Simulation summary

r2SCAN run on LiSn [Fd-3m, No. 227] finished: net magnetic moment μ = 0.0 μ_B/atom
PBEsol run on LiNi2H2 [P-3m1, No. 164] finished: net magnetic moment μ = 0.0 μ_B/atom
r2SCAN+rVV10 run on Ta5VSe3 [Pmmn, No. 59], ISPIN = 1 finished: mass density = 11.93 g/cm^3, E_coh = 6.60 eV atom⁻¹, density of states at the Fermi level = 0.62 per eV per atom
r2SCAN run on Sr2YbRuO6 [P2_1/c, No. 14] finished: largest atom-resolved magnetic moment = 1.57 μB, magnetic polarization J = 0.00 T; vs experimental value: ordered moment 2.1 μB (for Ru, at 2 K, by neutron diffraction, on a powder)
r2SCAN+U run on AlCrO3(AsO4) [P1, No. 1], element: Li finished: mean binding energy of lithium atoms occupying interstitial voids = 4.06 eV atom⁻¹, mean lithium intercalation potential = 4.06 V, relative volume change on filling with lithium = -2.5 %, number of Li atoms inserted per formula unit = 1, energy of the Li-filled structure relative to competing phases = 50 meV per atom
PBE run on RbGdTiO4 [P4/nmm, No. 129] finished: mass density = 5.74 g/cm^3, E_hull (compound itself excluded from the hull) = 49 meV per atom, E_coh = 6.10 eV atom⁻¹
BEEF-vdW run on CaBr2F8 [P4/mcc] finished: net magnetic moment μ = 0.0 μ_B/atom
r2SCAN run on URuSb2 [P4/nmm] finished: net magnetic moment μ = 0.0 μ_B/atom
r2SCAN+U run on barium manganese carbonate [R-3, No. 148] finished: net magnetic moment μ = 0.0 μ_B/atom
r2SCAN+rVV10 run on Ca(HSO4)2·2H2O [P-1, No. 2] finished: mass density = 2.12 g/cm^3, E_hull (compound itself excluded from the hull) = 30 meV per atom, E_coh = 4.23 eV atom⁻¹
r2SCAN+D4 run on C2H4O2Se [P-1, No. 2] finished: ΔH_f = -0.3 eV atom⁻¹
PBE run on diiron silicide [P-3m1, No. 164] finished: mass density = 7.17 g/cm^3, E_hull (compound itself excluded from the hull) = -1 meV per atom, E_coh = 5.18 eV atom⁻¹, density of states at the Fermi level = 0.33 per eV per atom; vs experimental value: Fe2Si (phase not stated): density 7 g/cm³
r2SCAN run on ScNi2Be3 [P6/mmm, No. 191] finished: bulk modulus = 142 GPa
HSE06 run on HfBe2C2 [P-3m1, No. 164] finished: net magnetic moment μ = 0.0 μ_B/atom
HSE06 run on strontium peroxide [Pa-3, No. 205] finished: ΔH_f = -1.8 eV atom⁻¹; vs experimental value: SrO2 (I4/mmm): formation enthalpy -633.4 kJ/mol (298 K)
r2SCAN run on Mn2FeIr5 [P4/mmm, No. 123] finished: ΔH_f = -0.2 eV atom⁻¹
r2SCAN run on Na2GeIrO6 [P2_1/c, No. 14] finished: ΔH_f = -1.4 eV atom⁻¹
r2SCAN run on K2Pt3S4 [Fddd, No. 70] finished: volume per atom = 24 Å^3/atom
r2SCAN run on lithium molybdate [I4/mmm, No. 139] finished: ΔH_f = -2.2 eV atom⁻¹; vs experimental value: Li2MoO4 (R-3): formation enthalpy -363.36 kcal/mol (298 K)
r2SCAN run on tetragonal TlInSe2 [I4/mcm] finished: ΔH_f = -0.7 eV atom⁻¹
r2SCAN run on U2BC [C2/m, No. 12] finished: volume per atom = 14 Å^3/atom
r2SCAN run on ScB3O6 [R3, No. 146] finished: G-modulus = 51 GPa, Young's modulus E = 135 GPa
r2SCAN+U run on Fe2V4O13 [P2/m] finished: volume per atom = 19 Å^3/atom; vs experimental value: Fe2V4O13 (P21/c): volume 14.63 Å³/atom (153 K, diffraction)
r2SCAN+rVV10 run on zirconium monobromide [P3m1, No. 156] finished: ΔH_f = -1.1 eV atom⁻¹
r2SCAN run on Cu4NiSi2S7 [P1, No. 1] finished: net magnetic moment μ = 0.0 μ_B/atom
r2SCAN run on LiCuAl2Se4 [I-4] finished: net magnetic moment μ = 0.0 μ_B/atom
r2SCAN run on Gd2Si2B [Cmcm, No. 63] (remark: the magnetic order is undecided) finished: net magnetic moment μ = 0.0 μ_B/atom
r2SCAN run on La5PtSi4 [Cmcm] finished: net magnetic moment μ = 0.0 μ_B/atom
PBE run on Zr3Ni8Ga5 [Pm-3m, No. 221] finished: G-modulus = 44.5 GPa, Young's modulus E = 122 GPa
r2SCAN with spin-orbit coupling run on K3Au3Bi2 [R-3m, No. 166] finished: VB-edge spin splitting Δ_v from r2SCAN = 0.000 meV, valence-band-edge Rashba constant calculated with r²SCAN = 0.00 eV Å, r2SCAN spin splitting at the conduction band minimum = 0.000 meV, Rashba coupling strength α_R at the bottom of the conduction band in r2SCAN = 0.00 eV Å, ΔE_valley (VBM, r2SCAN) = 0.000 meV
HSE06 run on orthorhombic copper germanium selenide [Imm2, No. 44] finished: computed min. direct gap = 0.11 eV; vs experimental value: band gap 0.78 eV (direct)
HSE06 run on AgYTe2 [P3m1, No. 156] finished: ΔH_f = -1.1 eV atom⁻¹